Simulation summary

Experiment gives SnCu3 (Cmcm) a band gap of 0 eV (metallic, no gap). At the SCAN level, D03 SnCu3 shows a computed bandgap of 0.00 eV.